Compound; Symmetry; System; Theory; Remark; Result; measured
BF₈Sb; Cmcm; (110) facet; r2SCAN+rVV10; -; surface energy 0.11 J/m2; -
K₂O₅Si₂; P2₁/c; -; HSE06; -; calculated least direct gap 6.16 eV; -
H₄KN₆NaO₁₈; P1; -; r2SCAN+rVV10; -; "density 2.14 g/cm³; energy above competing phases 20 meV/atom; cohesive energy 3.73 eV/atom"; -
monoclinic BaBiO₃; C2/m; -; HSE06; -; formation energy -1.78 eV/atom; -
C₈Hf₁₂Sb₈Te; R3̄m; -; r2SCAN; -; "density 9.30 g/cm³; energy above competing phases 96 meV/atom; cohesive energy 6.24 eV/atom; states at Fermi level 0.33 per eV per atom"; -
As₇S₆Sb; Pm; -; r2SCAN+rVV10; -; formation energy -0.13 eV/atom; -
AlBa₂NbO₆; Fm3̄m; -; HSE06; -; volume 12.6 Å³/atom; -
Ca₃Mn₂O₁₄Si₄; C2/c; -; r2SCAN+U; -; calculated least direct gap 2.25 eV; -
Zr4SnS8; R-3m; -; r2SCAN; -; volume 24.2 Å³/atom; -
CuIrNi₄₀Te₃₂; Pm; -; r2SCAN; the magnetic order is undecided; magnetic moment 0.01 μB/atom; -
Ge₃₁OSi₁₆Sn₁₅Tc; P1; -; r2SCAN; -; bulk modulus 66 GPa; -
Br₃PtS₄SbZr; P1̄; -; r2SCAN+rVV10; -; "density 4.80 g/cm³; energy above competing phases 95 meV/atom; cohesive energy 4.00 eV/atom"; -
Mg3Al4O9; P-1; -; HSE06; -; calculated band gap 6.79 eV; -
GaAlF6; R-3; (01-12) surface; r2SCAN; -; surface energy 0.96 J/m2; -
purple plague (AuAl2); Fm-3m; -; revTPSS; -; "density 7.70 g/cm³; states at Fermi level 0.30 per eV per atom"; density = 7.71 g/cm³ (fcc, X-ray density from lattice constant)
Co₄PaTe; R3m; -; r2SCAN; -; formation energy -0.02 eV/atom; -
CdMnO₅Si; C2/c; neutral O monovacancy, O-rich regime; r2SCAN; -; formation energy 2.54 eV; -
O₇Re₂; R3̄; -; r2SCAN; -; "density 5.66 g/cm³; energy above competing phases 38 meV/atom; cohesive energy 5.49 eV/atom"; "O7Re2 (P212121): density = 6.103 g/cm³ (298 K); O7Re2 (rhombic, P212121): cohesive energy = 5.2299 eV per atom (0 K)"
Ba₂CdTe₃; Pnma; -; r2SCAN+rVV10; -; bulk modulus 33 GPa; -
O₁₁Pd₂Te₂W₄; I4/mmm; -; r2SCAN; -; "density 7.41 g/cm³; energy above competing phases 106 meV/atom; cohesive energy 5.79 eV/atom; states at Fermi level 0.25 per eV per atom"; -
CrGdSc₂₂Se₂₄Te₁₂; Pm; -; r2SCAN+rVV10; -; volume 26.6 Å³/atom; -
Hf3CoIrCuInSb2; P3m1; -; r2SCAN; -; "density 11.37 g/cm³; energy above competing phases 29 meV/atom; cohesive energy 5.34 eV/atom"; -
B₈Hf₅Pb₂; P6̄m2; -; r2SCAN; -; "mean surface energy of the equilibrium shape 0.39 J/m²; share of the equilibrium shape on its main form of face 89 %; flatness of the equilibrium shape 14.75; elongation of the equilibrium shape 1; sphericity of the equilibrium shape 0.35"; -
As₈Ga₆Mg₃; P3m1; -; r2SCAN; -; magnetic moment 0.00 μB/atom; -
NaCl-type BrLi; -; -; r2SCAN+rVV10; -; formation energy -1.74 eV/atom; formation enthalpy = -350.2 kJ/mol (298 K, thermochemical tables)
CeHfO₄; C2/c; -; r2SCAN; -; formation energy -3.70 eV/atom; -
In₂S₂Se; R3m; -; r2SCAN; -; "density 4.75 g/cm³; energy above competing phases 24 meV/atom; cohesive energy 3.37 eV/atom"; -
ZrCo4Cd; F-43m; -; r2SCAN; -; volume 13.8 Å³/atom; -
LaN₂Ti; Pmmn; -; r2SCAN; -; magnetic moment 0.00 μB/atom; -
Hf₇N₁₆Sc₈W; R3̄m; (101̄4) facet; the study of adsorption in HSE06 (starting from r2SCAN's structures); -; "adsorption energy of H by HSE06 -0.62 eV; adsorption energy of N by HSE06 -0.96 eV; adsorption energy of H less that of N by HSE06 0.34 eV"; -
S₄TeTi₃; R3̄m; -; r2SCAN; -; magnetic moment 0.01 μB/atom; -
Cr₆InTe₈; P3̄m1; -; r2SCAN; -; "density 6.27 g/cm³; energy above competing phases 53 meV/atom; cohesive energy 3.15 eV/atom; states at Fermi level 0.30 per eV per atom"; -